1. copper(I) dicyanamide (CuC2N3) (Cmcm, orthorhombic), +1% equibiaxial strain in (010): LDA (remark: doubtful: it relaxed to a cell whose proportions differ from the given one's by over 8%) lowest zone-center optical phonon frequency (negative if imaginary) 13.64 cm⁻¹
2. α-quartz germanium(IV) oxide, +2.25% shear deformation between [1-100] and [11-20]: PBEsol lowest zone-center optical phonon frequency (negative if imaginary) 112.8 cm⁻¹, orientationally averaged electronic relative permittivity ε_r,∞ 3.209, static refractive index n(0) averaged over directions 1.791; vs experiment: unstrained GeO2 (P42/mnm): electronic permittivity 4.1 (in the basal plane); unstrained GeO2 (hexagonal, P3121): refractive index 1.71
3. Mg6S5Se (C2/m, monoclinic): PET-MAD-S 1.6 (machine-learned potential) lowest zone-center optical phonon frequency (negative if imaginary) 135.6 cm⁻¹, Tr(κ_L)/3 at 300 K 5.766 W/(m·K), Tr(κ_L)/3 at 300 K with zero isotopic mass variance 5.881 W/(m·K)
4. Ba2RhRuSn2 (P-4m2, tetragonal): PET-MAD-S 1.6 (machine-learned potential) lowest zone-center optical phonon frequency (negative if imaginary) 66.72 cm⁻¹
5. YAuGa (P63/mmc): r2SCAN (remark: doubtful) lowest zone-center optical phonon frequency (negative if imaginary) 32.72 cm⁻¹
6. zinc metasilicate (ZnSiO3) (Amm2, orthorhombic): r2SCAN lowest zone-center optical phonon frequency (negative if imaginary) 77.30 cm⁻¹, Tr(κ_L)/3 at 300 K 9.513 W/(m·K), Tr(κ_L)/3 at 300 K with zero isotopic mass variance 9.622 W/(m·K)
7. As4In5Sb (R3m, rhombohedral), +0.75% uniaxial deformation along [11-20]: r2SCAN lowest zone-center optical phonon frequency (negative if imaginary) 28.61 cm⁻¹
8. CsH4P2Rb (Pm, monoclinic): r2SCAN lowest zone-center optical phonon frequency (negative if imaginary) 30.97 cm⁻¹, orientationally averaged electronic relative permittivity ε_r,∞ 2.940, static refractive index n(0) averaged over directions 1.714
9. Mg2Pb3 (R-3m, rhombohedral), +3.6% shear deformation between [0001] and [11-20]: EAM (force field) lowest zone-center optical phonon frequency (negative if imaginary) 20.33 cm⁻¹
10. Cl6Mo (R-3, rhombohedral), at p = 8 GPa: LDA lowest zone-center optical phonon frequency (negative if imaginary) 122.0 cm⁻¹
11. CrMo3Ru2 (R-3m, rhombohedral), +2.4% equibiaxial strain in (11-20): r2SCAN lowest zone-center optical phonon frequency (negative if imaginary) 74.84 cm⁻¹
12. 2H-WSe2 (P63/mmc): rVV10 lowest zone-center optical phonon frequency (negative if imaginary) 20.99 cm⁻¹
13. SrFeCoSi2 (I-4m2), +0.75% biaxial strain in the (001) plane: PET-OMat-S (machine-learned potential) lowest zone-center optical phonon frequency (negative if imaginary) 144.6 cm⁻¹
14. alpha-lithium iodate, +1.6% equibiaxial strain in (0001): PET-OMAD-S+D3(BJ) (machine-learned potential) lowest zone-center optical phonon frequency (negative if imaginary) 132.8 cm⁻¹, Tr(κ_L)/3 at 300 K 2.909 W/(m·K), lattice thermal conductivity perpendicular to the c axis at 300 K 2.598 W/(m·K), c-axis lattice thermal conductivity at 300 K 3.530 W/(m·K), Tr(κ_L)/3 at 300 K with zero isotopic mass variance 2.913 W/(m·K); vs experiment: unstrained LiIO3 (P63): thermal conductivity 1.27 W/(m K) (in the basal plane, 300 K); unstrained LiIO3 (α, P63): thermal conductivity 0.65 W/(m K) (single crystal, along c)
15. Ge3HfN8Si2 (R3m, rhombohedral): r2SCAN lowest zone-center optical phonon frequency (negative if imaginary) 141.6 cm⁻¹, lattice thermal conductivity perpendicular to the c axis at 300 K 10.98 W/(m·K)
16. Cd3Hg2MgS6 (P3m1, trigonal), +1.6% uniaxial deformation along [11-20]: r2SCAN lowest zone-center optical phonon frequency (negative if imaginary) 20.15 cm⁻¹
17. silver lanthanum double molybdate (LaAgMo2O8) (I-4, tetragonal), -1.5% equibiaxial strain in (001): PBEsol lowest zone-center optical phonon frequency (negative if imaginary) 70.23 cm⁻¹, orientationally averaged electronic relative permittivity ε_r,∞ 5.119, static refractive index n(0) averaged over directions 2.263, optical birefringence (extraordinary minus ordinary) -0.039
18. Al3As2InN2 (Cm, monoclinic): r2SCAN lowest zone-center optical phonon frequency (negative if imaginary) 39.38 cm⁻¹
19. M'-gadolinium orthotantalate, +1.5% shear deformation between [010] and [100]: PBEsol lowest zone-center optical phonon frequency (negative if imaginary) 105.6 cm⁻¹
20. AsCaClMg (R-3m, rhombohedral): rVV10 lowest zone-center optical phonon frequency (negative if imaginary) 72.83 cm⁻¹
21. AsCaCdH (P63mc, hexagonal), +1.5% uniaxial deformation along [11-20]: GAM lowest zone-center optical phonon frequency (negative if imaginary) 51.93 cm⁻¹
22. CsF4O2OsRb (Cm, monoclinic), +3% equibiaxial strain in (001): r2SCAN lowest zone-center optical phonon frequency (negative if imaginary) 51.07 cm⁻¹, orientationally averaged electronic relative permittivity ε_r,∞ 2.518, static refractive index n(0) averaged over directions 1.587
23. BeO (P42/mnm): AM05 lowest zone-center optical phonon frequency (negative if imaginary) 182.6 cm⁻¹, orientationally averaged electronic relative permittivity ε_r,∞ 3.029, static refractive index n(0) averaged over directions 1.740, optical birefringence (extraordinary minus ordinary) -0.015; vs experiment: BeO (bromellite, P63mc): size of the birefringence 0.015 (at 589 nm); BeO (hexagonal, P63mc): refractive index 1.72 (at 589 nm); BeO (wurtzite, P63mc): electronic permittivity 2.95
24. CN3Ta2Ti2 (P3m1, trigonal): PBEsol lowest zone-center optical phonon frequency (negative if imaginary) 98.62 cm⁻¹
25. strontium titanium trioxide (SrTiO3) (P21/m, monoclinic): r2SCAN lowest zone-center optical phonon frequency (negative if imaginary) 62.66 cm⁻¹, orientationally averaged electronic relative permittivity ε_r,∞ 3.350, static refractive index n(0) averaged over directions 1.830; vs experiment: SrTiO3 (Pm-3m): refractive index 2.49; SrTiO3 (perovskite, Pm-3m): electronic permittivity 5.2
26. delafossite CuGaO2 (R-3m): r2SCAN lowest zone-center optical phonon frequency (negative if imaginary) 132.9 cm⁻¹, orientationally averaged electronic relative permittivity ε_r,∞ 5.471, static refractive index n(0) averaged over directions 2.339, optical birefringence (extraordinary minus ordinary) -0.308
27. Li2S2ScSe2Tl (P1, triclinic), -2.25% uniaxial deformation along [010]: PBEsol lowest zone-center optical phonon frequency (negative if imaginary) 55.79 cm⁻¹
28. Al2BiLaO6 (R3, rhombohedral), +3% equibiaxial strain in (0001), other strain components zero: PBEsol lowest zone-center optical phonon frequency (negative if imaginary) 76.33 cm⁻¹, orientationally averaged electronic relative permittivity ε_r,∞ 5.510, static refractive index n(0) averaged over directions 2.347
29. Mg3Nb2O8 (C2/m), -1.5% uniaxial strain along [001]: HSE06 lowest zone-center optical phonon frequency (negative if imaginary) 126.1 cm⁻¹
30. As2NiScSr (I-4m2, tetragonal): PBEsol lowest zone-center optical phonon frequency (negative if imaginary) 96.95 cm⁻¹
31. PdSi2Zr2 (Immm, orthorhombic): r2SCAN lowest zone-center optical phonon frequency (negative if imaginary) 137.2 cm⁻¹
32. HfO10Ta2W (P4mm, tetragonal): r2SCAN lowest zone-center optical phonon frequency (negative if imaginary) -25.13 cm⁻¹